Simulation summary

formula & symmetry & case & functional & calculated band gap Eg [eV] & measured \\
\hline
Ta₂O₅ & Pmmn, orthorhombic & -3% equibiaxial strain in (001), other strain components zero & TM & 2.9 & unstrained Ta2O5 (phase not stated): band gap 4.2 eV (300 K) \\
MgLiP & F4̄3m, cubic & in the LiMgAs lattice & MS1 & 2.1 & unstrained MgLiP (cubic MgAgAs type (C1b, half-Heusler), F-43m): band gap 2.3 eV (powder, 300 K, UV-Vis diffuse reflectance) \\
CdMgZn2Te4 & I-4 & - & DFT-HSE06 & 2.3 & - \\
β-Ga₂O₃ & C2/m, monoclinic & - & evGW0@PBEsol & 4.4 & band gap 4.8 eV (β, 298 K) \\